Simulation summary

Within r2SCAN+rVV10, I4/m Ti5Se4(110) on R3m InSe(0001) is found to have a minimum interfacial distance of 2.97 Å and an interface dipole Δ of -0.550 eV.
BeO (10-10) with a Bi3Se4 (0001) overlayer was studied in r2SCAN+rVV10 (remark: this method failed a lab check: work of separation), where its interfacial work of separation equals 0.295 J/m².
Within r²SCAN, ZnSe (110) covered by TiN is found to have an interface energy per unit area of 1.29 J/m².
monolayer PdSe2 on Au(111) was studied in r2SCAN+rVV10 with HSE06 band edges (remark: this method failed a lab check: a barrier's change between two contacts, against spectra), where its n-type Schottky barrier equals 0.869 eV and its p-type Schottky barrier equals 1.38 eV.
Within r2SCAN+rVV10, InP (111)A with a Mg (0001) overlayer, coincidence cell 2 (remark: this method failed a lab check: work of separation) is found to have an interfacial work of separation of 1.30 J/m².
P-3m1 BaMg2Bi2(0001) on Fm-3m Ba2MgWO6(100) was studied in r2SCAN+rVV10 with HSE06 band edges, where its VBO (film relative to the substrate) equals 4.31 eV and its CBO (film relative to the substrate) equals 0.595 eV.
Cs2GeF6 (111) with a Ta2C (0001) overlayer was studied in r2SCAN+rVV10, where its minimum interfacial distance equals 1.97 Å and its interface dipole Δ equals 2.87 eV.
Within r²SCAN, amorphous Al0.8Hf0.2O0.97N0.42 on GaN (remark: a learned potential made the glass) is found to have a gate dielectric density of 4.65 g/cm3 and a high-frequency dielectric constant of the insulator of 3.59.
Within r2SCAN+rVV10, the Pd (111)/ML SnSe2 contact (remark: the sheet didn't stay whole) is found to have an unrelaxed work of separation W_sep of 2.04 J/m², an interface distance d of 2.06 Å, a contact work function of 5.27 eV and a shift of the vacuum level caused by the 2D overlayer of -0.107 eV.
hexagonal CdS (10-10) on a Ca5P3O12F (11-20) substrate was studied in r2SCAN+rVV10 with HSE06 band edges, where its VBO (film relative to the substrate) equals 1.82 eV and its CBO (film relative to the substrate) equals -3.53 eV.
Within r2SCAN+rVV10, Ia-3 Gd2O3(110) on R-3 Ba2BiSbO6(10-14) is found to have an interfacial work of separation of 1.09 J/m², a minimum interfacial distance of 2.06 Å and an interface dipole Δ of -1.20 eV.
BiClTe on MoSe2 was studied in HSE06 with r2SCAN's spin-orbit shift, where its calculated band gap of the bottom layer equals 1.79 eV and its calculated band gap of the top layer equals 1.54 eV.
Within r2SCAN+rVV10, tetragonal GeO2 (110) with an InP (110) overlayer is found to have an interfacial work of separation of 0.663 J/m², a minimum interfacial distance of 1.71 Å and an interface dipole Δ of -1.49 eV.
In experiments on SrCoO3 (Pm-3m), the saturation moment per atom is 0.5 μB (cubic perovskite). Within r²SCAN, cubic perovskite strontium cobaltate (Pm-3m) is found to have a magnetic moment per atom of 0.60 Bohr magnetons per atom.
Within r²SCAN, Pb3Ca on top of amorphous Al2O3 (remark: a learned potential made the glass) is found to have a work function of the separated electrode of 2.79 eV and an unrelaxed work of separation of 1.32 J/m².
GaN covered by amorphous Hf0.7Ta0.3O1.31N0.56 was studied in dielectric-dependent PBE0 (remark: a learned potential made the glass), where its calculated insulator band gap equals 3.98 eV.